Calculated properties

Task: estimate the DFT-r2SCAN result for MoSi2-type Zr$_2$Pd.
Answer: volume 20 Å³ per atom
In experiments on it, the volume is 19.87 Å³/atom (diffraction).